Within SCAN, orthorhombic RhCeAs (Pnma, #62) is found to have a magnetic moment of 0.0 μB/atom.
Within r²SCAN+D3, Cu2CoSnS4 (I-42m) is found to have a cell parameter a of 5.345 Å and a c-axis length of 10.652 Å. In the lab, it shows a = 5.399 Å (tetragonal).
Within r²SCAN-L, Ni2ZrAl (Fm-3m) is found to have a cell parameter a of 6.103 Å. Experiment gives it a = 6.12 Å.
Within r²SCANh, orthorhombic SnMgSrSe4 (Fdd2, #43) is found to have a cell parameter a of 21.943 Å, a b-axis length of 22.105 Å and a c-axis length of 13.468 Å. In the lab, it shows a = 21.76, b = 21.858, c = 13.406 Å (293 K, diffraction, on the paper's own axes).
Within DFT (r2SCAN), tetragonal spinel lithium zinc niobate is found to have a theoretical smallest valence-to-conduction band separation at the same k-point of 3.57 eV.
Within RPBE, monoclinic Nb3Se5Cl7 (P2_1/m, #11) (remark: it relaxed far from the starting structure) is found to have a cell parameter a of 10.328 Å, a b-axis length of 12.781 Å, a c-axis length of 9.059 Å and a β of 103.48 °.
Within LAK, orthorhombic ErSi (erbium monosilicide) (Cmcm, #63) is found to have an enthalpy of formation of -0.8 eV atom⁻¹.
wolframite-type manganese(II) molybdate was studied in RPBE, where its cell parameter a equals 4.826 Å, its b-axis length equals 5.935 Å, its c-axis length equals 4.997 Å and its β equals 90.89 °.
Within AM05, post-perovskite calcium iridate is found to have an atomic volume of 11 A^3/atom. When it is measured, the volume is 11.31 Å³/atom (205 K, diffraction).
Within LAK, Pb4FeSb6S14 (P21/c) (remark: it relaxed far from the starting structure) is found to have an atomic volume of 28 A^3/atom. Experiment gives Pb4FeSb6S14 (P21/c) a volume of 24.14 Å³/atom (diffraction).
Mg2Si (Fm-3m) was studied in HSEsol, where its bulk elastic modulus equals 59 GPa. Experimentally, Mg2Si (Fm-3m) has a bulk modulus of 55 GPa.
Within DFT (r2SCAN), Gd(NO3)(OH)2 (P21) is found to have an atomic volume of 10 A^3/atom. Experimentally, it has a volume of 10.11 Å³/atom (296 K, diffraction).